Calculated properties

Compound; Space group; Case; expt.; Theory; Remark; Calculated band gap [eV]
CaO₃Ti; P4mm; -; CaO3Ti (perovskite, Pnma): band gap = 3.5 eV (approximate); DFT-HSE06; -; 3.7
HfN₅Nb₂Ti₂; R3m; +1% uniaxial strain along [0001]; -; DFT-PBE; -; 0.0
ordered Ge₀.₅Si₀.₅O₂; Imm2; at 5 GPa; -; DFT-r2SCAN; -; 4.9
GeSi₃Sn₂; Cm; -; -; LAK; doubtful: so small a gap may close between the k-points; 0.1
O₅Ta₂; Pmmn; -; O5Ta2 (phase not stated): band gap = 3.9 eV; SCAN; -; 2.6
O₆SnSr₂Ti; Pmm2; -; -; DFT-HSE06; -; 3.7
Sn4S5Se3; Cm; -4.5% biaxial strain in the (100) plane, other dimensions held; unstrained SnS1.25Se0.75 (alloy, P-3m1): optical gap = 1.71 eV (300 K, piezoreflectance); DFT (LDA); -; 0.0
BIn₃P₄; P4̄3m; -; -; GW (G0W0@PBE); -; 0.8
tetragonal O₂Zr; -; -; band gap = 5.8 eV (tetragonal); TASK; -; 5.2
Li₂MnN₂; P3̄m1; -; -; DFT-HSE06; -; 2.0
HfN₆Ti₃Zr₂; Cm; +3% biaxial strain in the (001) plane, other dimensions held; -; SCAN; -; 0.0
HfN₅Ti₂Zr₂; R3̄m; -; -; rSCAN; -; 0.0
O₆SnSrTi₂; P4/mmm; -; -; HSE03; -; 2.3
zircon-type AsO₄Y; I4₁/amd; -; -; HSE06@PBE; -; 6.0
ordered Si₀.₅Ge₀.₅; P3̄m1; -1.2% biaxial strain in the (0001) plane; Si0.5Ge0.5 (alloy, amorphous): optical gap = 1.45 eV (film, hydrogenated a-Si,Ge:H, about 50 at.% Ge, glow discharge, Tauc plot); WC; doubtful: the gap is so narrow that the bands may be crossed or inverted; 0.1
MgO₈W₂Zn; P2; at 4 GPa; -; B3LYP; -; 4.7
Ga₂Se₂Te; R3m; on the lattice of Sb2Se2Te; -; r2SCAN+rVV10; -; 0.0
O₃PbZr; Pm3̄m; on the lattice of PbTiO3; -; DFT-PBE; -; 2.5
WMoS4; -; sheet, +2% uniaxial strain in its plane, at right angles to a shortest lattice vector; -; HSE06@PBE; -; 2.1
LiGaTe2; R-3m; -; LiGaTe2 (chalcopyrite, I-42d): band gap = 2.31 eV; DFT-PBE; -; 0.0
TeZn; P6₃mc; +2% biaxial strain in the (0001) plane; unstrained TeZn (F-43m): band gap = 2.39 eV (2 K); HSE06@PBE; -; 1.9
CuPt-ordered Ga₀.₅Al₀.₅As; -; +1.5% uniaxial strain along [0001]; -; DFT-PBE; -; 0.6
defect chalcopyrite HgGa2S4; I-4; -; band gap = 2.84 eV (defect chalcopyrite, 298 K); DFT-PBEsol; -; 1.6
CuPt-ordered In₀.₅Ga₀.₅Sb; -; -2.4% biaxial strain in the (0001) plane, other dimensions held; unstrained In0.5Ga0.5Sb (alloy, F-43m): band gap = 0.34 eV; rSCAN; -; 0.0